When a sheet of BiSbSe2Te is calculated with PET-OMat-S+D3(BJ) (machine-learned potential) (remark: without LO-TO splitting), the highest-frequency Γ mode without LO–TO splitting is 193 cm^-1.
We ran DFT (r2SCAN) on γ-HMnO2 (at 8 GPa) and found that its maximum spin magnetic moment on a single atom is 3.643 Bohr magnetons.
We ran rSCAN on HfTiB2 [Pmc21] (+2% uniaxial strain along [100]) and found that its N(E) within ~0.2 eV of EF is 0.448 states/eV per atom.
When cubic Sr2ZrFeO6 [Fm-3m] is calculated with MACE-MPA-0 (machine-learned potential), the atomic volume is 13 Å3/atom.
We ran GW (G₀W₀@PBE) on trigonal ordered Ge0.5Si0.5C [P3m1] and found that its calculated band-gap energy is 2.4 eV.
We ran rVV10 on trigonal WSTe [P3m1] and found that its lowest optical-branch frequency at the BZ center (negative for an imaginary mode) is 105.8 cm^-1.
We ran WC on orthorhombic FePtB2 [Pmc2_1] (on the lattice of FeNiB2) (remark: doubtful: the average over energy may be far from the value at the Fermi level itself, and can even change the other way) and found that its N(E) within ~0.2 eV of EF is 0.238 states/eV per atom.
When hexagonal cadmium(II) selenide is calculated with DFT-PBE, the atomic volume is 30 Å3/atom. When it is measured, the volume is 28.05 Å³/atom (diffraction).
We ran PET-MAD-S 1.6 (machine-learned potential) on trigonal Pt6GeSi2 [P31m] (at 4 GPa) and found that its atomic volume is 15 Å3/atom.
When a sheet of MoReS3Se (+1.5% uniaxial strain along a shortest lattice vector, other dimensions held) is calculated with DFT-PBEsol, the N(E) within ~0.2 eV of EF is 0.517 states/eV per atom, the E(ε) − E(0) is 2.074 meV per atom and the uniaxial stress (tension positive) is 1.492 N/m.
When trigonal GaScInN3 [P3m1] is calculated with DFT-PBE, the calculated direct band gap is 1.529 eV.
When hexagonal ordered W0.25Mo0.75N [P6_3mc] (at 5 GPa) is calculated with WC, the N(E) within ~0.4 eV of EF is 0.396 states/eV per atom.
When NaCu3O2 [R-3m] (at 2.5 GPa) is calculated with PET-OMAD-S (machine-learned potential), the atomic volume is 14 Å3/atom.
We ran DFT (r2SCAN) on tetragonal vanadyl molybdate [P4/n] (+1.2% shear strain between [001] and [110]) and found that its maximum spin magnetic moment on a single atom is 0.967 Bohr magnetons, its E(ε) − E(0) is 0.184 meV per atom and its σ_shear is 0.334 GPa. Experiment gives unstrained VMoO5 (P4/n) an ordered moment of 0.41 μB (for V, 2 K, neutron powder diffraction).
We ran MACE-MPA-0 (machine-learned potential) on monoclinic TaPO [P2_1/c] and found that its shear modulus (VRH average) is 37.59 GPa, its Young's modulus (Voigt–Reuss–Hill average) is 101.7 GPa, its isotropic Poisson ratio (VRH) is 0.352, its polycrystalline longitudinal sound velocity is 4.337 km/s, its polycrystalline shear wave velocity is 2.071 km/s and its Debye temperature (elastic) is 285.1 K.
When hexagonal ordered W0.5Mo0.5C [P6_3/mmc] (+1.5% biaxial strain in the (0001) plane) is calculated with DFT-PBEsol, the N(E) within ~0.2 eV of EF is 0.311 states/eV per atom, the E(ε) − E(0) is 11.18 meV per atom and the ⟨σ∥⟩ (tension positive) is 11.17 GPa.
We ran DFT-PBE on orthorhombic ordered Zr0.25Hf0.75Si [Pmm2] (at 3 GPa) and found that its lattice parameter along the a axis is 3.876 Å, its cell parameter along the b axis is 7.619 Å, its c lattice constant is 4.696 Å, its D_calc is 8.850 g cm⁻³, its average nearest-neighbor distance is 2.716 Å and its smallest first-neighbour distance of silicon is 2.712 Å.
We ran DFT-PBE on hexagonal HfTiSbP [P-6m2] (P3m1 order with 5% unlike pairs) and found that its calculated band-gap energy is 0.0 eV.
When ZnSiBi2 [I-42d] is calculated with DFT-PBEsol, the D_calc is 7.039 g cm⁻³, the average nearest-neighbor distance is 2.694 Å, the lattice parameter along the a axis is 6.255 Å, the c lattice constant is 12.33 Å and the mean distance between the bismuth site and the 4 closest atoms is 2.696 Å.
When trigonal Ga4TeSe2S [P3m1] (-1.5% biaxial strain in the (0001) plane) is calculated with PBE+D3(BJ) (remark: without LO-TO splitting), the highest-frequency Γ mode without LO–TO splitting is 327 cm^-1.
When CdZnSSe [P3m1] (+3.6% uniaxial strain along [0001]) is calculated with Stillinger-Weber (force field), the E(ε) − E(0) is 9.709 meV per atom and the stress along the uniaxial loading direction (positive for tension) is 3.694 GPa.
We ran HSE03 on orthorhombic iron diselenide and found that its calculated band-gap energy is 1.4 eV. In experiments on FeSe2 (Pnnm), the band gap is 0.9 eV.
When 4H-SiC [P63mc] (+2.4% uniaxial strain along [1-100]) is calculated with PW91, the E(ε) − E(0) is 8.405 meV per atom and the stress along the uniaxial loading direction (positive for tension) is 10.77 GPa.
When tetragonal FeMnNiPt [P4/mmm] is calculated with WC, the N(E) within ~0.2 eV of EF is 1.183 states/eV per atom, the spin polarisation near the Fermi level is -31.29 % and the maximum spin magnetic moment on a single atom is 3.127 Bohr magnetons.
When L12 CrPt3 [Pm-3m] is calculated with DFT-PBEsol, the atomic volume is 14 Å3/atom. Measurements on it find a volume of 14.52 Å³/atom (diffraction).
We ran DFT-PBEsol on MnTaC2 [Amm2] (on the lattice of MnVC2) and found that its N(E) within ~0.2 eV of EF is 0.560 states/eV per atom, its mean magnitude of the group velocity on the Fermi surface is 3.545 10⁵ m/s, its spin polarisation near the Fermi level is -13.05 % and its maximum spin magnetic moment on a single atom is 0.406 Bohr magnetons.
We ran PET-OMat-S (machine-learned potential) on K2TaNbO6 [Fm-3m] (-2.4% biaxial strain in the (001) plane, other dimensions held) and found that its E(ε) − E(0) is 23.67 meV per atom and its ⟨σ∥⟩ (tension positive) is -12.82 GPa.
We ran DFT (LDA) on trigonal AlAgCu2 [P-3m1] (on the lattice of NiAgCu2) (remark: doubtful) and found that its N(E) within ~0.2 eV of EF is 0.276 states/eV per atom.
When cubic Ag2MnSi [Fm-3m] is calculated with revPBE, the calculated band-gap energy is 0.0 eV.
When orthorhombic Ba3B2As4 [P2_12_12_1] (+2% biaxial strain in the (010) plane, other dimensions held) is calculated with DFT-PBEsol, the calculated direct band gap is 1.481 eV.
We ran DFT-PBE on orthorhombic VTi2Si6 [Fmmm] (on the lattice of VW2Si6) and found that its average nearest-neighbor distance is 2.581 Å and its mean distance between the titanium site and the 10 closest atoms is 2.630 Å.
We ran DFT-PBEsol on orthorhombic Pb3HfNb2O9 [Cmmm] (-1% biaxial strain in the (001) plane) and found that its atomic volume is 13 Å3/atom.